DFT results

1. Ca2AlVO5 (Cm): r2SCAN+U theoretical least direct gap 1.34 eV
2. Co(IO3)3 (R-3, no. 148): hybrid DFT (HSE06) theoretical least direct gap 2.72 eV, theoretical band gap with spin-orbit coupling 2.60 eV
3. Rb2AgNbS4 (Fddd, no. 70): hybrid DFT (HSE06) theoretical least direct gap 2.87 eV
4. PbTiTeO6 (P312, no. 149): hybrid DFT (HSE06) theoretical least direct gap 2.78 eV
5. SrAgP (P63/mmc, no. 194): DFT (PBE) theoretical least direct gap 0.11 eV
6. Lu2SeF4 (P42/mnm): r2SCANh theoretical least direct gap 4.27 eV, density 8.96 g/cm³, energy above competing phases 95 meV/atom
7. Y2CdSe4 (P2/m, no. 10): HSEsol theoretical least direct gap 2.12 eV, density 5.49 g/cm³, energy above competing phases 84 meV/atom
8. CsCa4P3 (P4/mmm, no. 123): HSEsol theoretical least direct gap 1.42 eV, density 2.40 g/cm³, energy above competing phases 150 meV/atom
9. ScZrTi2N5 (Cm, no. 8): hybrid DFT (HSE06) theoretical least direct gap 2.74 eV
10. KAgF2 (P4/mmm, no. 123): hybrid DFT (HSE06) theoretical least direct gap 5.16 eV
11. BaHgBr2 (Fm-3m, no. 225): hybrid DFT (HSE06) theoretical least direct gap 3.62 eV
12. Na6Si2O7 (C2, no. 5): hybrid DFT (HSE06) theoretical least direct gap 5.47 eV
13. Ba2GeS4 (Pnma, no. 62): r2SCANh theoretical least direct gap 3.44 eV, density 4.11 g/cm³, energy above competing phases 18 meV/atom [observed: density 4.15 g/cm³ (orthorhombic)]
14. K4HgP2 (R-3m): hybrid DFT (HSE06) theoretical least direct gap 1.78 eV
15. Cs2MgI4 (Ama2): hybrid DFT (HSE06) theoretical least direct gap 4.93 eV
16. cristobalite-type PON (I212121, no. 24): hybrid DFT (HSE06) theoretical least direct gap 7.24 eV
17. Ru2SeS3 (P21): hybrid DFT (HSE06) theoretical least direct gap 1.79 eV
18. CsS3 (P-1): r2SCAN+rVV10 theoretical least direct gap 1.97 eV
19. BaHAt (P4/nmm, no. 129): r2SCAN+rVV10 theoretical least direct gap 2.98 eV
20. TlCl2 (I41/a, no. 88): HSEsol theoretical least direct gap 3.39 eV, density 4.92 g/cm³, energy above competing phases -20 meV/atom [observed: density 4.64 g/cm³ (scheelite type)]
21. LaMgFeH5 (Imm2): hybrid DFT (HSE06) theoretical least direct gap 1.27 eV
22. LiBO2 (Cmc21): hybrid DFT (HSE06) theoretical least direct gap 6.99 eV, density 2.14 g/cm³, energy above competing phases 17 meV/atom [observed: LiBO2 (P21/c): optical gap 7.56 eV (vacuum-UV transmission cutoff), density 2.18 g/cm³]
23. KMg(CO3)(HCO3)·H2O (P21, no. 4): PBE0 theoretical least direct gap 7.22 eV, density 2.06 g/cm³, energy above competing phases 32 meV/atom
24. TlAu3I4 (P-1): hybrid DFT (HSE06) theoretical least direct gap 2.57 eV
25. Sr2TeS (R-3m, no. 166): hybrid DFT (HSE06) theoretical least direct gap 3.13 eV
26. T2-MgAl2C2 (P-3m1): r2SCANh theoretical least direct gap 3.97 eV, density 3.00 g/cm³, energy above competing phases -37 meV/atom
27. ZrSnSe3 (R-3, no. 148): hybrid DFT (HSE06) theoretical least direct gap 1.14 eV, theoretical band gap with spin-orbit coupling 0.61 eV [observed: ZrSnSe3 (orthorhombic needle-like phase, Pnma): band gap 1.0 eV (single crystal, 300 K, spectroscopic ellipsometry)]
28. zinc-blende MgSe (F-43m, no. 216): HSE06+D3 theoretical least direct gap 3.81 eV, density 3.39 g/cm³ [observed: band gap 4.05 eV (zinc blende, 300 K); MgSe (rock salt, Fm-3m): density 4.21 g/cm³]
29. N3S4Cl (Fmm2): hybrid DFT (HSE06) theoretical least direct gap 2.30 eV
30. CuNi4O5 (I4/m, no. 87): r2SCAN+rVV10 theoretical least direct gap 0.62 eV
31. PbNiF8 (P-1, no. 2), NM calculation: DFT (PBE) theoretical least direct gap 1.28 eV
32. Be11C4N2 (Pm, no. 6): r2SCAN+rVV10 theoretical least direct gap 1.70 eV